Calculated properties

compound, symmetry, case, theory, remark, result, observed
MnFe2Ni5, Cmmm, -, MACE-MPA-0 (machine-learned potential), -, ΔH_f -0.1 eV/atom, -
Sr₃PbTi₂O₉, P3̄m1, -, DFT (LDA), -, theoretical smallest direct gap 2.637 eV, -
RuCo₂IrRh₂Al₆, Pmm2, "ordering with Pmm2 symmetry, 50% of pairs unlike", MACE-MPA-0 (machine-learned potential), -, relative energy vs. the Pmm2 ordering with 33% heteroatomic pairs 3.174 meV/atom, -
Ca2MnBiO6, C2/m, -0.8% uniaxial strain along [010], DFT (r2SCAN), -, average volume per atom 12 A^3/atom, -
C₈H₈OS₂, P1̄, "biaxial ε_∥ = +1%, (001) plane", MACE-MPA-0+D3(BJ) (machine-learned potential), doubtful: it relaxed to a cell whose proportions differ from the given one's by over 8%, average volume per atom 11 A^3/atom, "unstrained C8H8OS2 (P-1): volume 10.56 Å³/atom (123 K, diffraction)"
Heusler Co2FeGe, Fm-3m, -, DFT (r2SCAN), -, θ_D^el 499.7 K, -
Ca₂CrNbO₆, C2/m, -, DFT (r2SCAN), doubtful, hole effective mass m_h* harmonically averaged over directions 6.737 m0, -
AgInS, Ima2, -, vdW-DF-cx, -, ΔH_f -0.1 eV/atom, -
SrTlO3, Pm-3m, -, MACE-MPA-0 (machine-learned potential), -, average volume per atom 16 A^3/atom, -
ordered Li₄Sn₀.₅Ge₀.₅O₄, Amm2, -, hybrid DFT (HSE06), -, theoretical bandgap 5.1 eV, -
InGa₅AsP₅, P3m1, -, r2SCAN0, -, theoretical smallest direct gap 2.135 eV, -
C₁₀F₈, P2₁/c, at a pressure of 1 GPa, DSH, -, theoretical smallest direct gap 5.802 eV, -
Li₃AgSc₄Se₈, P3̄m1, -, DFT (PBEsol), -, B_0 56 GPa, -
Fe₂AuPdNi₄, P4/mmm, -, DFT (PBEsol), -, density of electronic states g(E) within roughly 0.2 eV on either side of the Fermi level 1.004 states/eV per atom; spin polarization near the Fermi level -69.50 %; largest single-site spin moment (m_max) 3.015 μB; MAE (positive for easy axis) -0.027 meV/atom; magneto-crystalline anisotropy energy (MAE) per volume (positive values favour an easy axis) -0.363 MJ/m³; m_L (most magnetic element) 0.063 μB, -
Fe₄ZnGaN₂, P6̄m2, -, hybrid DFT (HSE06), doubtful: the cell isn't fully relaxed, ΔH_f 0.1 eV/atom, -
AgCuBi₂O₂Se₂, P4̄m2, -, LAK, -, conduction-band effective mass 0.22 m0, -